DFT results

## CsKF2 (R-3m)
HSE results
calculated band gap: 7.61 eV

## SnMnSr2O6 (I4/m), (001) biaxial strain, ε = +2.4%
WC results
calculated band gap: 0.50 eV

## InCu2TlCl6 (R-3)
SCAN0 results
calculated band gap: 3.84 eV

## Ba4CaTe5 (R-3m)
rev-vdW-DF2 results
calculated band gap: 1.50 eV

## aluminum monoxycarbide (R-3m)
HSE results
calculated band gap: 1.76 eV

## magnesium metagermanate ilmenite, uniaxially strained by +1% along [0001], zero transverse strain
HSE results
calculated band gap: 5.84 eV
experiment: unstrained MgGeO3 (Pbca): optical gap 5.68 eV (polycrystal, 295 K, diffuse reflectance)

## monoclinic hafnia (P21/c), [100], [010] shear strain component = +1.5%
HISS+SOC results
calculated band gap: 6.52 eV
experiment: unstrained HfO2 (monoclinic, P21/c): band gap 5.7 eV

## TiZrNi2 (Amm2), on the lattice of ScZrNi2
HSEsol+SOC results
calculated band gap: 0.00 eV

## Pd2VLi (P4/mmm)
HISS results
calculated band gap: 0.00 eV

## NaH (Fm-3m)
HSEsol results
calculated band gap: 4.72 eV

## AlInSb2 (P3m1), (0001) biaxial strain, ε = -1.5%
evGW0@r2SCAN results
calculated band gap: 1.21 eV

## La3PAs2 (Immm)
vdW-DF-cx results
calculated band gap: 0.00 eV

## H4PbNCl3 (R3)
DD-RSH-CAM results
calculated band gap: 4.52 eV

## MgCa2O3 (Immm), at p = 3 GPa
HSE results
calculated band gap: 5.89 eV

## B3As2Sb (Imm2)
TM results
calculated band gap: 0.71 eV

## Al3InP4 (Amm2), at p = 1.5 GPa
GGA-PBEsol results
calculated band gap: 1.23 eV